hafnium tungsten titanium oxide Hf2WTiO8 [Pm], (001) biaxial strain, ε = -2.4% by DFT-PBEsol => net magnetization 0.0 μB/atom
BeFeNi2 [P4/mmm], +2.25% biaxial strain in the (001) plane, other dimensions held by DFT-PBEsol => net magnetization 0.8 μB/atom
Ni3Fe [R-3m], +3% biaxial strain in the (0001) plane by PW91 => net magnetization 1.1 μB/atom; vs experimental value: unstrained Ni3Fe (Cu3Au type, Pm-3m): saturation moment per atom 1.2 μB (0 K, ordered state)
potassium chromium selenide KCrSe2 [R-3m] by PW91 => net magnetization 0.8 μB/atom; vs experimental value: saturation moment per atom 0.6825 μB (in a saturating field, 2 K, vibrating-sample magnetometry)
eskolaite (chromium(III) oxide), (0001) biaxial strain, ε = -1% by DFT-PBEsol => net magnetization 0.0 μB/atom
silver copper manganese arsenide AgCuMn2As2 [Pm], +1.5% strain along [100], no Poisson relaxation by DFT-PBE => net magnetization 0.0 μB/atom
iron nitride Fe3N4 [Fd-3m] by AM05 => net magnetization 0.4 μB/atom
CaCu5-type LaCo5 [P6/mmm] by r2SCAN+rVV10 => net magnetization 1.3 μB/atom; vs experimental value: saturation moment per atom 1.18 μB (CaCu5 type, 4.2 K)
L12 Pd3Fe, (001) biaxial strain, ε = -2.4% by WC => net magnetization 1.1 μB/atom; vs experimental value: unstrained Pd3Fe (Pm-3m): saturation moment per atom 1.1 μB (magnetic induction)
MnSe [R-3m], on the lattice of MnS by DFT (r2SCAN) => net magnetization 0.0 μB/atom
hafnium vanadium selenide HfVSe4 [P2/m], same cell size and shape as HfTaSe4 by DFT (LDA) => net magnetization 0.2 μB/atom
ScCrB2 [P63/mmc] by DFT-PBE => net magnetization 0.0 μB/atom
nickel tin iodide NiSnI6 [R3] by r2SCAN0 => net magnetization 0.2 μB/atom
potassium silver manganese fluoride K2AgMnF6 [Fm-3m] by PBE+U => net magnetization 0.4 μB/atom
silver manganese silicide Ag2MnSi [Fm-3m] by DFT-PBE => net magnetization 1.0 μB/atom
intermetallic MnCoPt3Pd3 [P-4m2] by revTPSS => net magnetization 0.9 μB/atom